Simulation summary

Calculations on hexagonal GeSb4Te7 (P-3m1) (under uniaxial strain of +2.4% in the [1-100] direction) with DFT-LDA yield a V/N of 30.2 Å^3/atom.
Calculations on Cd2MgSTe2 (Imm2) with PET-MAD-S 1.6 (machine-learned potential) yield a V/N of 30.9 Å^3/atom.
With DFT-LDA, we obtain for Ba2CaGeTe4 (P2/m) a V/N of 33.8 Å^3/atom.
With PET-OMat-S (machine-learned potential), we obtain for Br6Rb2S (Fm-3m) a V/N of 34.3 Å^3/atom.
Calculations on BaO6V2 (Pbam) with HSE yield a V/N of 13.3 Å^3/atom.
With r2SCAN+SOC, we obtain for Cd3Pd (Fmmm) a V/N of 18.5 Å^3/atom.
With MACE-MPA-0 (machine-learned potential), we obtain for Hf3La (Cmmm) a V/N of 24.9 Å^3/atom.
Calculations on AgCu4Ti (F-43m) with GGA-PBEsol yield a V/N of 12.9 Å^3/atom.
With rev-vdW-DF2, we obtain for ordered Hf0.5Zr0.5S2 (P2/m) ((001) biaxial strain, ε = -1.6%) a V/N of 21.7 Å^3/atom.
Calculations on B8CaHfNb2 (Immm) with r²SCAN yield a V/N of 9.9 Å^3/atom.
With GGA-PBEsol, we obtain for S2Sc2Se (Immm) a V/N of 22.0 Å^3/atom.
With HISS, we obtain for HgZn3Se3Te (Pmm2) a V/N of 25.6 Å^3/atom.
With HSE06+D3, we obtain for S2Zr (P63mc) a V/N of 23.5 Å^3/atom.
Calculations on ordered Sr0.5Ca0.5F (R-3m) with vdW-DF3-opt2 yield a V/N of 22.8 Å^3/atom.
Calculations on CaCuGaSr (Amm2) with r²SCAN yield a V/N of 27.7 Å^3/atom.
With revTPSS, we obtain for BaSi2 (P6/mmm) (under uniaxial strain of +1% in the [11-20] direction) a V/N of 24.5 Å^3/atom. Experiment gives unstrained BaSi2 (P6/mmm) a volume of 26.87 Å³/atom (diffraction).